Calculated properties

Sb₄SeTe₂ [R3̄m], in the unit cell of Bi₄Te₂Se by PBE => calculated bandgap energy 0.21 eV
ordered ZnSe₀.₅Te₀.₅ [Pmc2₁] by HSE06 => calculated bandgap energy 1.96 eV [expt.: ZnSe0.5Te0.5 (alloy, F-43m): band gap 2.12 eV]
ordered Mg₀.₇₅Zn₀.₂₅S [R3̄m], external pressure of 6 GPa by PBE => calculated bandgap energy 1.68 eV
ordered SiAs₀.₅P₀.₅, sheet, in-plane εxx = εyy = -1% by HSE06@PBE => calculated bandgap energy 2.47 eV
InPd₂ [P6₃/mmc] by revPBE => calculated bandgap energy 0.00 eV
lanthanum copper oxyselenide (LaCuOSe) [P4/nmm], under biaxial strain of -1.5% in the (110) plane, other dimensions fixed by PBEsol0 => calculated bandgap energy 3.28 eV [expt.: unstrained LaCuOSe (P4/nmm): band gap 2.8 eV (powder, diffuse reflectance absorption edge)]
aluminum oxide (Al₂O₃) [R3m], +0.75% (0001) biaxial strain by LDA => calculated bandgap energy 4.12 eV [expt.: unstrained Al2O3 (phase not stated): band gap 8.8 eV]
HSbTe₃ [R3̄] by r2SCAN => calculated bandgap energy 0.00 eV
tetranickel nitride (Ni₄N) [P4̄3m], under biaxial strain of +2% in the (001) plane, other dimensions fixed by PBE => calculated bandgap energy 0.00 eV
cuprous telluride (Cu₂Te) [I4₁/amd] by PBE => calculated bandgap energy 0.00 eV [expt.: Cu2Te (phase not stated): optical gap 1.04 eV (optical)]
BaO₆PbZr₂ [Cm] by GW (G0W0@PBE) (remark: doubtful: the step to a band edge, which was taken from another method's bands, may not hold here) => calculated bandgap energy 4.69 eV
ordered MoSe₀.₅Te₁.₅ [P2₁/m], [001]–[010] shear strain: +2.25% by r2SCAN+D3(BJ) => calculated bandgap energy 0.00 eV
coesite (silicon dioxide) by GLLB-SC => calculated bandgap energy 9.32 eV [expt.: SiO2 (phase not stated): band gap 9.0 eV (indirect)]
Be2Ge [Fm-3m], +2.25% biaxial strain in the (110) plane, other dimensions held by PBE => calculated bandgap energy 0.00 eV
C₆MoNbW₄ [P6̄m2], -2% (0001) biaxial strain by revPBE => calculated bandgap energy 0.00 eV
ordered Zr₀.₅Ti₀.₅O₂ [Pmn2₁] by HSE06+D3(BJ) => calculated bandgap energy 4.99 eV [expt.: Zr0.5Ti0.5O2 (alloy, Pbcn): band gap 3.65 eV (diffuse reflectance at room temperature)]